Calculated properties

When Sr2CdC3N6 [C2/m] is calculated with PET-OMAD-S (machine-learned potential), the shear modulus (Hill average) is 16.70 GPa, the Young's modulus (Hill average) is 46.26 GPa, the highest zone-centre vibration of the computed cell is 2021 cm⁻¹, the energy of mixing from CdCN2 and SrCN2 in the R-3m structure is 8.323 meV/atom, the Poisson's ratio (Hill average) is 0.385 and the longitudinal speed of sound in a polycrystal is 4.938 km/s.

When ordered Ta0.5Nb0.5CoGe [P-4m2, tetragonal] is calculated with PBEsol, the volume is 15.0 Å³ per atom.

When Ga2Al3P3As2 [R3m] is calculated with r2SCAN, the volume is 21.4 Å³ per atom.

When MgP4 [P21/c] is calculated with HSE06, the calculated smallest direct gap is 1.358 eV.

When SnCd3SSe3 [R3m] (at 1.5 GPa) is calculated with r2SCAN, the change in volume is -2.097 %.

We ran vdW-DF-C09 on CaAg3B [P-6m2] and found that its energy of formation is 0.25 eV per atom.

When Cd1 P2 [I4122, tetragonal] is calculated with PBEsol, the mean lattice thermal conductivity at 300 K is 5.124 W/(m K), the lattice thermal conductivity across the c axis at 300 K is 4.148 W/(m K), the lattice thermal conductivity along the c axis at 300 K is 7.078 W/(m K) and the mean lattice thermal conductivity at 300 K with a single isotope of each element is 5.205 W/(m K). Experiment gives Cd1 P2 (P43212) a thermal conductivity of 15 W/(m K) (single crystal, 300 K).

We ran WC on ZrTiPd2Cu2Al2 [P-4m2] (remark: doubtful: it includes the strain energy of another functional's geometry) and found that its energy of formation is -0.59 eV per atom.

We ran rVV10 on Mo1 Se2 Te6 V3 [P3m1, trigonal] and found that its largest spin moment on one atom is 1.181 μB.

When HgSbS3 [Cmc21] is calculated with r²SCAN+D3(BJ) (remark: without LO-TO splitting), the top optical phonon is 333 cm⁻¹.

When Cr1 Ti2 [Cmcm, orthorhombic] (uniaxial strain ∥ [010]: +2.4%) is calculated with HSE06, the volume is 15.2 Å³ per atom.

We ran PET-OMAD-S (machine-learned potential) on In1 N4 Sc2 Y1 [P2/m, monoclinic] and found that its volume is 12.3 Å³ per atom.

When Fe1 Ni1 Ti4 [P4/mmm, tetragonal] is calculated with r²SCAN+SOC, the density of states within about 0.2 eV of the Fermi level is 0.833 states/eV per atom.

We ran PBEsol on ordered HgSn0.5Si0.5Bi2 [I-4, tetragonal] and found that its volume is 35.5 Å³ per atom.

When C1 Mg1 Zr2 [R3m, rhombohedral] (lattice fixed to that of MgTi2C) is calculated with r2SCAN, the mean distance to the nearest neighbour is 2.403 Å and the mean distance from the Zr site to its 3 nearest neighbours is 2.196 Å.

When Ag6 As1 O8 Sb1 [P23, cubic] is calculated with r2SCAN, the density of states within about 0.4 eV of the Fermi level is 0.321 states/eV per atom and the highest zone-centre vibration of the computed cell is 751.0 cm⁻¹.

When Sn1 Te4 Ti1 [P2/m, monoclinic] is calculated with LDA, the density of states within about 0.4 eV of the Fermi level is 0.604 states/eV per atom.

When K2ZnCdSTe2 [Cm] is calculated with PBEsol, the bulk modulus is 21 GPa.

When ordered GaP0.2As0.6Sb0.2 [Imm2, orthorhombic] is calculated with PBEsol (remark: without LO-TO splitting), the top optical phonon is 339 cm⁻¹.

We ran r2SCAN on Y2Ni2Ga [Immm] (-0.75% biaxial strain in the (001) plane) and found that its density of states within about 0.2 eV of the Fermi level is 0.640 states/eV per atom, its energy relative to the unstrained cell is 0.884 meV/atom and its mean in-plane stress, positive in tension is -1.042 GPa.

When C1 Si3 [P-3m1, trigonal] (uniaxial strain ∥ [11-20]: +3%) is calculated with CHGNet 0.3.0 (machine-learned potential) (remark: doubtful: it relaxed to a cell whose proportions differ from the given one's by over 8%), the volume is 14.1 Å³ per atom.

We ran r2SCAN on MgSnN2 [I-42d] and found that its volume is 13.9 Å³ per atom.

We ran LDA on Li1 Rb1 Te1 [F-43m, cubic] and found that its energy of formation is -0.81 eV per atom.

We ran r2SCAN on CoAl4 [I4/mmm] (+3.38% shear strain between [110] and [001]) and found that its mean distance to the nearest neighbour is 2.562 Å, its shortest distance from Al to its first shell of neighbours is 2.434 Å and its longest distance from Al to its first shell of neighbours is 2.974 Å.